Calculated properties

1. PrCoC2 (space group Cc): DFT (r2SCAN) (remark: 4f moments left out; the magnetic order is undecided) site magnetic moment (max.) 0.23 μ_B, magnetisation μ0M 0.00 T, magnitude of the spin polarization at the Fermi level 0.00 %, energy gain of the FM state over the most stable alternative spin configuration -1 meV per magnetic atom
2. Fe2Be3B (space group R-3m): DFT (r2SCAN) net magnetic moment μ 0.76 Bohr magnetons per atom
3. W3Mo (space group Fm-3m), dilute Ga solute: DFT (r2SCAN) dissolution energy of gallium 0.36 eV, solution energy of Ga referenced to its chemical potential at saturation 1.06 eV, change in supercell volume due to one Ga atom -1.3 Å^3, E_bind(Ga–vac) 0.30 eV
4. t-zirconium(IV) oxide: r2SCAN+rVV10 volume per atom 11.2 Å³ per atom [observed: volume = 11.13 Å³/atom (diffraction)]
5. Pd2Te2Y7(011) slab (space group Imm2): DFT (r2SCAN) r2SCAN-calculated energy of nondissociative adsorption of CH4 -0.16 eV
6. orthorhombic Al6Mn: DFT (r2SCAN) site magnetic moment (max.) 1.63 μ_B, magnetisation μ0M 0.00 T, magnitude of the spin polarization at the Fermi level 0.00 %
7. Ti3Ni7 (space group C2/m), interstitial Cu: DFT (r2SCAN) volume change on inserting one Cu atom 18.2 Å^3, change in total magnetization of the cell upon insertion of one Cu atom 0.00 μ_B
8. Hf2OsRe (space group Fm-3m): DFT (r2SCAN) formation energy from the elements -0.56 eV per atom